DFT results

* In3AlBa (No. 107): hybrid DFT (HSE06) formation energy -0.4 eV per atom
* rhombohedral graphite (carbon), uniaxial strain ε = +1% along [11-20]: DFT (LDA) mean atomic volume 9 Å^3/atom; vs observed: unstrained C (R-3m): volume = 8.74 Å³/atom (diffraction)
* MgRbSb (No. 129): DFT (LDA) electron effective mass 0.25 m_0
* Al2GaB2N5 (No. 8), +1.8% [001]/[010] shear strain: DFT (r2SCAN) calculated electronic band gap 3.6 eV
* AlCuRu (No. 129): DFT (r2SCAN) density of states N(E) averaged over approximately EF ± 0.2 eV 0.692 states/eV per atom
* IrLiRb2I6 (No. 164), 1 GPa: DFT-PBEsol mean atomic volume 34 Å^3/atom
* Al6GaP4As3 (No. 160): SCAN+rVV10 (remark: doubtful: it includes the strain energy of another functional's geometry) formation energy -0.6 eV per atom
* AgLaPbSeTe2 (No. 63): DFT-PBEsol calculated Eg (direct) 1.081 eV